Simulation summary

chalcopyrite CdGeAs2 (I-42d)
functional: PBEsol, Reuss's bound at 300 K, on the crystal relaxed again in that
bulk modulus B: 59 GPa
measured: bulk modulus = 69.7 GPa

AlB2-type magnesium diboride (P6/mmm, No. 191)
functional: PET-MAD, harmonic, on a structure that the potential relaxed and DFT didn't
remark: without LO-TO splitting
top zone-centre optical mode: 605 1/cm

Sr2Co2O5 (Ima2)
functional: PBE0
bulk modulus B: 105 GPa

rock-salt LaTe (Fm-3m)
functional: HSE06+D3
ΔHf: -1.9 eV/atom
measured: formation enthalpy = -279.2 kJ/mol (298 K, Knudsen effusion mass spectrometry)

C49 zirconium disilicide
functional: revPBE+D3
ΔHf: -0.8 eV/atom
measured: formation enthalpy = -159 kJ/mol (C49, 298 K)

AuCu3-type Pt3Y
functional: HSE06
volume: 17 Å³/atom
measured: volume = 16.93 Å³/atom (diffraction)

orthorhombic Ca10Ge16B6O51 (Pba2, No. 32)
functional: PBE+D3
ΔHf: -2.3 eV/atom

Tl-2212 (TBCCO-2212)
functional: r²SCAN0
remark: in its own antiferromagnetic order
magnetic moment: 0.0 μB/atom

triclinic MnCu6La4S10 (P-1, No. 2)
functional: r²SCAN0
ΔHf: -1.6 eV/atom

orthorhombic MgCs2Ge3Se8 (P2_12_12_1, No. 19)
functional: rVV10
volume: 31 Å³/atom
measured: volume = 30.95 Å³/atom (293 K, diffraction)

beta-disilver telluride
functional: HSE06
calculated electronic band gap: 0.0 eV
measured: band gap = 0.01 eV

rhombohedral rubidium chlorate (R3m, No. 160)
functional: r2SCAN
remark: the highest polar mode's
νTO(Γ): 932 1/cm

cubic Sc2O3 (Ia-3)
functional: PBE0
remark: of the electrons alone, at long wavelengths
RI: 1.98
double refraction: 0.000
measured: refractive index = 1.9943 (single crystal, at 589.3 nm, small-prism refractometry)

HgIn2Te4 (I-42m)
functional: HSE06+D3
static k value: 13
measured: static permittivity = 9.64 (defect stannite, single crystal, along c, 300 K, infrared reflectivity)

lacunar spinel Nb4GaS8
functional: RPBE
lattice parameter a: 10.171 Å
measured: a = 10.02 Å (X-ray diffraction)

rhombohedral PtTe (R-3m, No. 166)
functional: vdW-DF3-opt2
lattice parameter a: 3.988 Å
c lattice constant: 20.134 Å
measured: a = 3.963, c = 19.983 Å (ZrCl type, monoclinic structure described in idealised rhombohedral symmetry, hexagonal axes)

chalcopyrite CGSe
functional: SCAN
volume: 22 Å³/atom
measured: volume = 21.76 Å³/atom (293 K, diffraction)

1T-NiTe2 (P-3m1)
functional: RPBE
magnetic moment: 0.0 μB/atom

tetragonal CuBaSeF (P4/nmm, No. 129), structure relaxed at the r²SCAN level
functional: DD-r²SCANH with spin-orbit coupling
calculated smallest valence-to-conduction band separation at the same k-point: 2.94 eV
measured: band gap = 3.0 eV (298 K, bulk sample, undoped)

monoclinic yttrium trichloride (C2/m, No. 12)
functional: rVV10
lattice parameter a: 6.864 Å
lattice parameter b: 11.908 Å
c lattice constant: 6.279 Å
β angle: 111.39 degrees
measured: a = 6.92, b = 11.94, c = 6.44 Å (diffraction, on the paper's own axes)

monoclinic zirconium trisulphide (P2_1/m, No. 11)
functional: revPBE+D3
remark: the highest of several in any direction
ωLO(Γ): 511 1/cm

kagome-staircase nickel orthovanadate
functional: PBE+D3
remark: D3 may have made this false
Ni spin moment: 1.47 μ_B
measured: ordered moment = 2.28 μB (single crystal, for Ni, 0.1 K, single-crystal neutron diffraction)

CrPdO2 delafossite
functional: RPBE
isotropic shear modulus: 63.4 GPa
Young's modulus (isotropic average): 167 GPa
isotropic Poisson's ratio: 0.319
C11: 214 GPa
C12: 83.0 GPa
C13: 114 GPa

Heusler InMnCu2
functional: optB88-vdW
volume: 15 Å³/atom
measured: volume = 14.80 Å³/atom (diffraction)

hexagonal MnPtGa (P63/mmc)
functional: B3LYP
Mn spin moment: 4.25 μ_B

cubic trihafnium tetranitride (I-43d, No. 220)
functional: PBE
ΔHf: -1.5 eV/atom

orthorhombic NaB15 (Imma, No. 74)
functional: r2SCAN
atomization energy per atom: 5.93 eV/atom

rock-salt potassium bromide (Fm-3m, No. 225)
functional: LDA
remark: without LO-TO splitting
top zone-centre optical mode: 130 1/cm
measured: KBr (Fm-3m): highest zone-centre phonon = 115 cm⁻¹ (film, far-infrared transmission)

cubic potassium metatantalate (Pm-3m, No. 221)
functional: r²SCAN0
remark: the highest polar mode's
νTO(Γ): 545 1/cm

B2 RuHf
functional: r²SCAN+rVV10
atomization energy per atom: 7.56 eV/atom

monoclinic SnGeS3 (P2_1/c, No. 14)
functional: revPBE
remark: it relaxed far from the starting structure
ΔHf: -0.4 eV/atom

rock-salt holmium(III) nitride, structure relaxed at the r²SCAN level
functional: DD-r²SCANH
remark: 4f levels left out
calculated smallest valence-to-conduction band separation at the same k-point: 1.35 eV
measured: HoN (Fm-3m): smallest direct gap = 1.48 eV (film, optical spectroscopy)